Calculated properties

AlWO4 (space group C2/m, monoclinic) by r2SCAN+rVV10 => volume per atom 9.8 Å^3/atom [experiment: volume 9.78 Å³/atom (diffraction)]
CaCS3 (space group R-3c, rhombohedral) by HSE06 => volume per atom 23.1 Å^3/atom
LiAcAsH (space group P-6m2) by HSE06 => volume per atom 18.3 Å^3/atom
InO (space group I4/mmm) by HSE06 => volume per atom 18.2 Å^3/atom
La2ThBe3Si3 (space group P63/mcm) by r2SCAN+rVV10 => volume per atom 19.9 Å^3/atom
Ag2SrSnS4 (space group I222, orthorhombic) by r2SCAN => volume per atom 24.0 Å^3/atom
tetragonal Na3PS4 (space group P-421c) by r2SCAN+rVV10 => volume per atom 20.8 Å^3/atom [experiment: volume 21.44 Å³/atom (300 K, diffraction)]
AgAlGeSe4 (space group I-4, tetragonal) by r2SCAN => volume per atom 26.1 Å^3/atom